| compound | symmetry | case | method | volume [Å³ per atom] | observed |
|---|---|---|---|---|---|
| TaSiC₂ | R3m, no. 160 | uniaxially strained by -2.4% along [11̄00] | PET-OMAD-S (machine-learned potential) | 12.0 | - |
| Ta2Nb2TiWN6 | P-6 | - | PET-OMat-S (machine-learned potential) | 11.3 | - |
| γ-indium(II) selenide | - | uniaxially strained by +1.5% along [112̄0] | PBE+D3(BJ) | 29.5 | - |
| 2H-molybdenum(IV) telluride | - | - | rVV10 | 26.8 | volume 24.96 Å³/atom (diffraction) |
| ordered Ge₀.₅Sn₀.₅O | P4mm, no. 99 | - | rev-vdW-DF2 | 16.1 | - |
| Sn2SSe2Te | P3m1 | - | PBE+D3(BJ) | 25.7 | - |
| WHfV₂O₈ | Cmmm, no. 65 | - | LDA | 10.6 | - |
| cubic perovskite lead(II) titanate | - | pressurized to 4 GPa | WC | 11.8 | PbTiO3 (P4mm) at ambient pressure: volume 12.63 Å³/atom (diffraction) |